DFT results

- Zn3BeTe4 (P-43m): hybrid DFT (HSE06) calculated direct band gap 2.73 eV
- fergusonite TbNbO4: hybrid DFT (HSE06) (remark: 4f levels left out) calculated direct band gap 5.37 eV
- SrCoRhO4 (Pnma): hybrid DFT (HSE06) calculated direct band gap 2.71 eV
- Sr3LaBi3 (R3c): hybrid DFT (HSE06) calculated direct band gap 1.06 eV
- Cs2SnP2 (Ibam): hybrid DFT (HSE06) calculated direct band gap 2.42 eV
- Ca2MgIrO6 (P21/c): hybrid DFT (HSE06) calculated direct band gap 1.84 eV
- CaAl2SiS6 (Cccm): hybrid DFT (HSE06) calculated direct band gap 4.38 eV
- Ba2Fe4OS5 (Pmm2): DFT (r2SCAN) calculated direct band gap 0.37 eV
- ZnSb2 (P21/c): hybrid DFT (HSE06) calculated direct band gap 0.88 eV, calculated density 5.45 g/cc
- HgSnSe2 (P3m1): hybrid DFT (HSE06) calculated direct band gap 0.56 eV
- WTe2 (P63/mmc): HSE06+D3 calculated direct band gap 1.36 eV, bandgap calculated with spin–orbit coupling (SOC) 0.83 eV, calculated density 10.56 g/cc, decomposition energy ΔE_d (compound minus competing phases) -121 meV per atom; vs observed: WTe2 (1T'): band gap 0.06 eV (monolayer, film, epitaxial, approximate, spin-orbit gap, STS and ARPES); WTe2 (orthorhombic, Pmn21): density 9.43 g/cm³ (298 K)
- delafossite LuAgO2: r²SCANh calculated direct band gap 4.22 eV, bandgap calculated with spin–orbit coupling (SOC) 3.26 eV, calculated density 8.38 g/cc, decomposition energy ΔE_d (compound minus competing phases) -7 meV per atom
- hexagonal Gd2O3: hybrid DFT (HSE06) calculated direct band gap 5.85 eV, bandgap calculated with spin–orbit coupling (SOC) 5.56 eV; vs observed: Gd2O3 (C2/m): optical gap 5.1 eV (roughly, at an unstated temperature, by electron energy-loss spectroscopy, on a thinned polycrystal); Gd2O3 (Ia-3): band gap 5.3 eV (approximate)
- Cs4Hg3ZnIn2Al2Te12 (C2/c): hybrid DFT (HSE06) calculated direct band gap 1.90 eV
- Cs2WO2Cl2F2 (Imm2): hybrid DFT (HSE06) calculated direct band gap 5.24 eV, bandgap calculated with spin–orbit coupling (SOC) 5.12 eV
- ZnIn2SnAs4 (I-42m): hybrid DFT (HSE06) calculated direct band gap 0.38 eV
- rutile GeO2: hybrid DFT (HSE06) calculated direct band gap 3.74 eV, bandgap calculated with spin–orbit coupling (SOC) 3.74 eV; vs observed: band gap 4.68 eV (rutile, 10 K, optical absorption)
- LiZn2InTe4 (Cmcm): DFT (r2SCAN) calculated direct band gap 1.76 eV
- Cu3AgP8 (P21/c): hybrid DFT (HSE06) calculated direct band gap 1.51 eV
- Al2CS (R-3m): hybrid DFT (HSE06) calculated direct band gap 3.98 eV
- LaAlN2 (C2/c): hybrid DFT (HSE06) calculated direct band gap 2.72 eV, bandgap calculated with spin–orbit coupling (SOC) 2.52 eV, calculated density 5.54 g/cc, decomposition energy ΔE_d (compound minus competing phases) 44 meV per atom
- KF (P63/mmc): hybrid DFT (HSE06) calculated direct band gap 8.20 eV; vs observed: KF (rocksalt, Fm-3m): band gap 10.7 eV
- TlBa2NbO6 (R-3m): hybrid DFT (HSE06) calculated direct band gap 4.06 eV, calculated density 7.09 g/cc, decomposition energy ΔE_d (compound minus competing phases) 95 meV per atom
- CsZnScS3 (Pnma): hybrid DFT (HSE06) calculated direct band gap 3.25 eV